We ran PET-OMat-S (machine-learned potential) on GeSi₂P₄ (P2₁/m, No. 11) (-1.2% equibiaxial strain in (100)) and found that its mean atomic volume is 22 Å3/atom. When MgLaScO₄ (I4mm, No. 107) is calculated with MACE-MPA-0 (machine-learned potential), the frequency of the lowest Γ-point optical mode (negative values denote imaginary frequencies) is -215.6 1/cm. When PdFe₂Pt₄Ni₅ (Pmm2, No. 25) is calculated with DFT (LDA), the electronic density of states near the Fermi level (within about 0.4 eV) is 1.100 states/eV per atom, the spin polarisation in the vicinity of the Fermi level is -33.96 % and the largest single-site spin moment (m_max) is 2.861 Bohr magnetons. When Mg2Si (Fm-3m) is calculated with DFT-r2SCAN, the νH is 0.161, the speed of sound (longitudinal, polycrystalline) is 7.982 km s⁻¹, the transverse elastic wave velocity in the polycrystal is 5.074 km s⁻¹ and the Debye temperature from elastic constants is 600.9 K. In the lab, it shows a Poisson's ratio of 0.18 and a Debye temperature of 578 K (from elastic constants, from measured elastic constants). We ran DFT-PBEsol on TaCo₃ (R3̄m, No. 166) (uniaxially strained by +3% along [0001]) and found that its mean atomic volume is 12 Å3/atom. Experimentally, unstrained TaCo3 (R-3m) has a volume of 12.21 Å³/atom (diffraction). When yttrium scandate (R3̄c, No. 167) is calculated with DFT-HSE06, the calculated smallest valence-to-conduction band gap at the same k-point is 5.444 eV. We ran DFT-r2SCAN on CoSn (P6₃/mmc, No. 194) and found that its net spin moment is 0.5 μB per atom. When MnI2 (C2/m) is calculated with DFT-PBE, the net spin moment is 0.0 μB per atom. We ran DFT-PBEsol on Ni₆GeSi₂ (P6̄2m, No. 189) and found that its electronic density of states near the Fermi level (within about 0.2 eV) is 0.365 states/eV per atom. We ran DFT-PBE on SnTiO₃ (Amm2, No. 38) (at a pressure of 10 GPa) and found that its calculated bandgap energy is 1.2 eV. Experimentally, SnTiO3 (R-3) at ambient pressure has a band gap of 1.82 eV (powder, diffuse reflectance). When KLaMg2O4 (P4/mmm) (+3% biaxial strain in the (001) plane, other dimensions held) is calculated with DFT-PBEsol, the calculated bandgap energy is 1.1 eV. We ran rVV10 on Sb₂SSeTe (R3m, No. 160) (-0.75% equibiaxial strain in (0001)) and found that its mean atomic volume is 29 Å3/atom. We ran PBE+U on Rb₂KMn₂O₄ (Cmcm, No. 63) and found that its formation energy from the elements is -1.7 eV/atom. When Cs2FeGaS4 (C2) (-1.5% biaxial strain in the (001) plane) is calculated with SevenNet-l3i5 (machine-learned potential), the mean atomic volume is 31 Å3/atom. When MgCdZnO₃ (P3m1, No. 156) ((0001) plane strained biaxially by -3%, remaining dimensions unchanged) is calculated with DFT-PBEsol (remark: doubtful), the strain energy is 24.50 meV atom⁻¹. When WIrO6 (P4/mmm) (-0.5% biaxial strain in the (100) plane) is calculated with PET-MAD-S 1.6 (machine-learned potential), the mean atomic volume is 13 Å3/atom. When Cd5SSe2Te2 (R3m) (-4.5% biaxial strain in the (0001) plane) is calculated with Stillinger-Weber (force field), the strain energy is 37.47 meV atom⁻¹ and the mean in-plane normal stress in the tension-positive convention is -4.933 GPa. We ran MACE-MPA-0 (machine-learned potential) on TaNb₅N₆ (P3m1, No. 156) and found that its elastic stiffness constant C44 is 41.29 GPa, its νH is 0.410, its speed of sound (longitudinal, polycrystalline) is 5.971 km s⁻¹, its transverse elastic wave velocity in the polycrystal is 2.335 km s⁻¹ and its Debye temperature from elastic constants is 336.0 K. When Ti2TaCo6Al3 (Pmm2) is calculated with DFT-PBEsol, the electronic density of states near the Fermi level (within about 0.4 eV) is 0.742 states/eV per atom, the spin polarisation in the vicinity of the Fermi level is -0.57 % and the largest single-site spin moment (m_max) is 0.263 Bohr magnetons. When a two-dimensional crystal of Au₂Te₂S is calculated with DFT-r2SCAN, the electronic density of states near the Fermi level (within about 0.2 eV) is 0.580 states/eV per atom. When Ca3WO6 (P21/c) (-0.8% biaxial strain in the (001) plane) is calculated with HSE06@PBE, the calculated bandgap energy is 5.0 eV. Experimentally, unstrained Ca3WO6 (P21/c) has a band gap of 3.6 eV (powder, diffuse reflectance). When Gd2RuMnO6 (Fm-3m) is calculated with CHGNet 0.3.0 (machine-learned potential) (remark: without LO-TO splitting), the top zone-centre optical mode is 634 1/cm. We ran DFT-PBEsol on ordered Ga₀.₂₅Al₀.₇₅N (P4̄3m, No. 215) (-1.6% equibiaxial strain in (001)) and found that its calculated smallest valence-to-conduction band gap at the same k-point is 3.227 eV. As measured, Ga0.25Al0.75N (alloy, wurtzite, P63mc) has a band gap of 5.25 eV (film, 300 K, deep-UV photoluminescence). We ran PBE+D3(BJ) on zirconium disulfide (P3̄m1, No. 164) (at a pressure of 3 GPa) and found that its mean atomic volume is 20 Å3/atom.